[PBEsol] Ba4AsTe2I (I4/mmm, No. 139): volume per atom = 41.1 A^3/atom
[HSE06+D3] bismuth triselenide (Bi2Se3) (C2/m, No. 12), at 2 GPa: volume per atom = 26.8 A^3/atom; vs measured: Bi2Se3 (R-3m) at ambient pressure: volume = 28.38 Å³/atom (diffraction)
[PBEsol] YSc3In2N6 (Amm2, No. 38), -3.6% biaxial strain in the (001) plane: volume per atom = 11.8 A^3/atom
[vdW-DF2] chalcopyrite magnesium germanium diarsenide, at 0.5 GPa: volume per atom = 27.1 A^3/atom
[PBEsol] SnGeSi4N8 (Pm, No. 6), -0.5% uniaxial strain along [100]: volume per atom = 11.6 A^3/atom
[r2SCAN] Sr2TeSe2 (I4/mmm), at 1 GPa: volume per atom = 30.4 A^3/atom
[rVV10] Pb2H2Cl4 (P21/c): volume per atom = 26.2 A^3/atom
[PET-OMat-S (machine-learned potential)] YAlGeO5 (Pbam, No. 55), +1.5% biaxial strain in the (010) plane: volume per atom = 11.1 A^3/atom